[rVV10] VSe2, two-dimensional (2D) nanosheet: computed band gap = 0.00 eV
[DFT-PBEsol] orthorhombic Al8CuRuMo2 (space group Pmm2), -1% biaxial strain in the (001) plane: volume = 17.3 Å³/atom
[DFT (LDA)] monoclinic SnGeS2 (space group Pm): volume = 20.8 Å³/atom
[DFT (r2SCAN)] GeHfO4 (space group P-3m1), P3m1 order with 25% unlike pairs: volume = 24.8 Å³/atom [measured: GeHfO4 (I41/a): volume = 10.34 Å³/atom (diffraction)]
[MACE-MPA-0 (machine-learned potential)] Co2Ni2CuPd (space group P3m1), +1% uniaxial strain along [0001]: energy relative to the unstrained cell = 1.081 meV/atom, uniaxial stress, positive in tension = 2.862 GPa
[PET-OMAD-S (machine-learned potential)] SiGe (space group R-3m): bulk modulus = 76 GPa
[r²SCAN+rVV10] VGe2Sb (space group P3m1), at 6 GPa: density of states within about 0.4 eV of the Fermi level = 0.596 states/eV per atom
[DFT-PBE] rhombohedral TaZrCN (space group R3m), +3% biaxial strain in the (0001) plane: strain normal to the (0001) plane = -2.190 %
[PBE0@PBE] orthorhombic Nb2Pd3S8 (space group Pbam): computed smallest direct gap = 2.186 eV
[SevenNet-0 (machine-learned potential)] Ru2RhAgAl4 (space group R-3m): formation energy = -0.64 eV/atom
[DFT (LDA)] SnC (space group P-6m2): volume = 17.8 Å³/atom
[mBJ] MgGa2GeN4 (space group Pmm2), +2% biaxial strain in the (001) plane: computed smallest direct gap = 2.244 eV